First-principles data

Compound  Symmetry  Case  Method  Calculated smallest direct gap [eV]  measured
Ba2O6SnTi  P4/mmm, #123  at 16 GPa  r2SCAN+rVV10  2.594  -
GaAlO3  R-3  -  HSE06@PBE  5.962  GaAlO3 (alloy, R-3c): band gap 6.45 eV (film, XPS energy-loss onset)
O2Si  P2_13, #198  -1.2% uniaxial strain along [110]  PBEsol  5.689  unstrained O2Si (P42/mnm): optical gap 8.75 eV (single crystal, 290 K, optical absorption threshold)
S7Se3Sn5  P3m1, #156  P3m1 order with 20% unlike pairs  WC  1.064  -
half-Heusler LiNZn  -  +0.8% biaxial strain in the (110) plane  GW (G₀W₀@PBE)  1.329  unstrained LiNZn (F-43m): band gap 1.91 eV (at an unstated temperature)
Al4TeSeS2  P3m1  +1.5% biaxial strain in the (0001) plane, other dimensions held  HSE06  1.950  -
MgCd2HgTe4  Pm  -  rSCAN  1.097  -
MgO6Si2Zn  R3, #146  -  PBE  5.092  -
HfO8Ti3  C2/m, #12  +1.6% uniaxial strain along [001], other dimensions held  HSE06+D3(BJ)-ATM  3.439  -
Br3Cl3Cs2Pb2  Pmm2, #25  -  MS2  2.002  CsPbBr1.5Cl1.5 (alloy, Pnma): band gap 2.6 eV (diffuse reflectance)
Sc3AlN4  Cmmm  -  HSEsol  1.221  -
beta-Si3N4  P63/m  +4.5% shear strain between [0001] and [11-20]  PBE  4.456  unstrained Si3N4 (cubic spinel, Fd-3m): band gap 4.8 eV (powder, soft X-ray absorption and emission spectroscopy)
RbAlO2  Fd-3m  +3% biaxial strain in the (110) plane, other dimensions held  HSE06@PBE  4.615  -
Ge3N8Si3  P-6, #174  +3.6% biaxial strain in the (0001) plane  PBE0@PBE  4.214  -
ClCu  P4/nmm, #129  -  HSE06  2.184  ClCu (F-43m): band gap 3.42 eV (single crystal, direct)
Ga4Se3S  P3m1  -  GW (G₀W₀@PBE)  1.877  -